DFT results

Sb substituting for Bi in MgBi2O6 (P42/mnm) (6.25% Sb) was studied in HISS (remark: doubtful: the cell isn't fully relaxed), where its theoretical widest gap in the density of states around E_F equals 2.405 eV and its theoretical energy of the lowest unoccupied state relative to the highest occupied state equals 2.405 eV. Measurements on undoped MgBi2O6 (P42/mnm) find a band gap of 1.8 eV (powder, optical band gap). Within DD-r2SCANH, Ga6N5P (R3) is found to have a theoretical widest gap in the density of states around E_F of 2.615 eV and a theoretical energy of the lowest unoccupied state relative to the highest occupied state of 2.615 eV. the rubidium copper bromide RbCu2Br3 (Cmcm) was studied in B3LYP, where its theoretical widest gap in the density of states around E_F equals 3.470 eV and its theoretical energy of the lowest unoccupied state relative to the highest occupied state equals 3.470 eV. Within HISS, hexagonal LiO (P63/mmc) is found to have a theoretical widest gap in the density of states around E_F of 6.101 eV and a theoretical energy of the lowest unoccupied state relative to the highest occupied state of 6.101 eV. In experiments on LiO (P63/mmc), the optical gap is 3.0 eV (powder, 295 K, UV/Vis diffuse reflectance). the yttrium scandium indium nitride Y2Sc5InN8 (R3m) was studied in DD-RSH-CAM, where its theoretical widest gap in the density of states around E_F equals 1.300 eV and its theoretical energy of the lowest unoccupied state relative to the highest occupied state equals 1.300 eV. Within DFT (r2SCAN), neutral antisite zinc on the magnesium sublattice (site 2 of 2) in magnesium mercury zinc telluride Mg2HgZn3Te6 (P3m1) (calculated in a cell of 36 atoms) is found to have a theoretical widest gap in the density of states around E_F of 0.941 eV and a theoretical energy of the lowest unoccupied state relative to the highest occupied state of 0.941 eV. the barium magnesium manganese selenide BaMg2MnSe4 (P21/m) was studied in M06-2X, where its theoretical widest gap in the density of states around E_F equals 5.056 eV, its theoretical energy of the lowest unoccupied state relative to the highest occupied state equals 5.056 eV and its maximum atom-resolved spin moment equals 4.473 μ_B. Within DD-RSH-CAM, Ge substituting for W in ZnWO4 (P2/c) (1 in 4) (remark: doubtful) is found to have a theoretical widest gap in the density of states around E_F of 4.239 eV.